| Formula | Symmetry | Case | observed | Functional | Remark | Result |
|---|---|---|---|---|---|---|
| orthorhombic TiTaIrCo5 | #25 | - | - | LDA | doubtful: it includes the strain energy of another functional's geometry | formation energy -0.40 eV per atom |
| trigonal Cd4Zn4Se7Te | #156 | applied [11-20]–[0001] shear of +4.5% | - | r²SCAN | - | energy relative to the unstrained cell 2.531 meV/atom; shear stress 0.679 GPa |
| rhombohedral BTl3Al3Sb7 | #160 | - | - | SevenNet-l3i5 (machine-learned potential) | - | elastic constant C44 9.05 GPa; Poisson's ratio (Hill average) 0.394; longitudinal speed of sound in a polycrystal 3.025 km/s; transverse speed of sound in a polycrystal 1.267 km/s; elastic Debye temperature 135.2 K |
| rhombohedral RbYBiH | #160 | - | - | MS2 | doubtful | hole mass (harmonic mean over directions) 1.473 m_e |
| tetragonal GeTa4C4Sn | #82 | - | - | revTPSS | - | computed band gap 0.00 eV |
| tetragonal Cd4SiGe3N8 | #81 | - | - | GGA-PBEsol | - | volume 12.7 Å³ per atom |
| orthorhombic HfZrO2Se2 | #25 | pressurized to 8 GPa | - | GGA-PBEsol | - | lattice constant a 3.854 Å; lattice constant b 3.859 Å; lattice constant c 7.347 Å; density 6.985 g/cm³; mean distance to the nearest neighbour 2.178 Å; shortest distance from Hf to its first shell of neighbours 1.948 Å |
| tetragonal CrCo5Cu2 | #139 | - | - | HSE | doubtful: the cell isn't fully relaxed | density of states within about 0.2 eV of the Fermi level 0.309 states/eV per atom; spin polarisation near the Fermi level -4.68 %; largest spin moment on one atom 3.356 μB |
| rhombohedral Nb2GeSe2 | #166 | -3.6% [1-100] uniaxial strain | - | LDA | doubtful: the average over energy may be far from the value at the Fermi level itself, and can even change the other way | density of states within about 0.2 eV of the Fermi level 0.584 states/eV per atom |
| cubic TaRhCoZn | #216 | +2.4% (110) biaxial strain | - | r²SCAN | - | net magnetic moment 0.26 μB per atom |
| trigonal SrRuTeO6 | #149 | - | - | GGA-PBEsol | - | volume 14.1 Å³ per atom |
| tetragonal EuCuSCl | #129 | - | - | SevenNet-l3i5 (machine-learned potential) | - | formation energy -1.34 eV per atom |
| trigonal TiVS2Se2 | #164 | - | - | rMS-RPBEl | - | density of states within about 0.2 eV of the Fermi level 0.373 states/eV per atom; spin polarisation near the Fermi level 53.42 %; largest spin moment on one atom 1.310 μB |
| tetragonal Sr2CdH6 | #139 | - | - | SCAN+rVV10 | - | hole mass (harmonic mean over directions) 0.305 m_e |
| GaIn3AlN5 | R3m | -1.5% uniaxial strain along [11-20] | - | r²SCAN | - | energy relative to the unstrained cell 1.865 meV/atom; uniaxial stress, positive in tension -2.938 GPa |
| tetragonal BaGaGeF | #129 | - | - | r²SCAN | - | density 5.609 g/cm³; mean distance to the nearest neighbour 2.633 Å; lattice constant a 4.257 Å; mean distance from the Ga site to its 4 nearest neighbours 2.634 Å |
| SiO2 | P21/c | -1% biaxial strain in the (001) plane | unstrained SiO2 (P3221): volume 13.03 Å³/atom (diffraction) | non-SCC DFTB (tight binding) | - | volume 15.0 Å³ per atom |
| tetragonal SrWPO2 | #123 | pressurized to 4 GPa | - | vdW-DF-cx | - | volume 15.2 Å³ per atom |
| orthorhombic TaTiRu2 | #51 | +1% (010) biaxial strain | - | OFR2 | - | density of states within about 0.2 eV of the Fermi level 0.627 states/eV per atom |
| monoclinic C6H16ClIN2Zn | #15 | pressurized to 1 GPa | - | HSEsol | - | computed band gap 5.89 eV |
| Tm3PbSi | Pm-3m | - | - | MVS | - | density of states within about 0.2 eV of the Fermi level 2.964 states/eV per atom; spin polarisation near the Fermi level -91.53 %; largest spin moment on one atom 2.334 μB |
| rhombohedral NaLaZr2O6 | #146 | -2.25% [1-100] uniaxial strain | - | HSE | - | mean transverse strain 0.742 % |
| trigonal Ca3SrNb2O9 | #164 | - | - | HSE | - | computed band gap 4.45 eV |
| tetragonal Ti5In4Ga | #123 | - | - | r²SCAN | - | formation energy -0.31 eV per atom |
| cubic BaFeO3 | - | +1.2% [001] uniaxial strain | - | GGA-PBEsol | - | density of states within about 0.2 eV of the Fermi level 0.224 states/eV per atom; spin polarisation near the Fermi level -17.38 %; largest spin moment on one atom 2.719 μB; energy relative to the unstrained cell 1.037 meV/atom; uniaxial stress, positive in tension 2.276 GPa |
| In2Hf2O7 | C2/m | on the lattice of Ga2Hf2O7 | - | GW (G0W0@HSE06) | - | computed band gap 3.53 eV |
| monoclinic Rb2SrZn2S4 | #12 | - | - | HSE | - | computed smallest direct gap 3.393 eV |
| tetragonal Ce2CoRuSi2 | #115 | - | - | MACE-MPA-0 (machine-learned potential) | - | formation energy -0.69 eV per atom |
| In6AlSb7 | R3m | - | - | HSE | - | computed band gap 0.49 eV |
| hexagonal Ni2AuCuIn2 | #187 | - | - | r²SCAN | - | formation energy 0.06 eV per atom |
| tetragonal Co3Ni5 | #119 | using the Rh3Ni5 cell parameters | - | HSE | - | computed band gap 0.00 eV |
| CsAsH4 | C2 | - | - | RPA@r2SCAN | doubtful: it includes the strain energy of another functional's geometry | formation energy 0.01 eV per atom |